First-principles data

formula, symmetry, functional, result, measured
Tl2Hg3S4, C2/c, PBE+D3, unit-cell edge length a 11.577 Å; b 6.749 Å; c-axis lattice parameter 13.073 Å; lattice angle β 114.74 deg, -
bismuth thiophosphate, Ibca, r²SCAN, volume 24.7 Å3/atom, volume 24.13 Å³/atom (diffraction)
YGa2, P6/mmm, BLYP, unit-cell edge length a 4.266 Å; c-axis lattice parameter 4.220 Å, "a = 4.197, c = 4.094 Å (polycrystal, powder X-ray diffraction)"
monoclinic CuMnO2, -, optB86b-vdW, second-order elastic constant C33 370 GPa; second-order elastic constant C44 28.1 GPa; second-order elastic constant C66 39.5 GPa, -
corundum-type vanadium(III) oxide, R-3c, BEEF-vdW, B0 195 GPa, "bulk modulus 197 GPa (powder, synchrotron X-ray diffraction in helium to 18.9 GPa)"
Li3Al2, R-3m, revPBE+D3, formation energy per atom -0.22 eV/atom, -
trititanic acid, C2/m, HSE06, unit-cell edge length a 16.290 Å; b 3.728 Å; c-axis lattice parameter 9.408 Å; lattice angle β 99.65 deg, -
KZn4(BO3)3, P2/c, B3LYP, theoretical bandgap 4.89 eV, -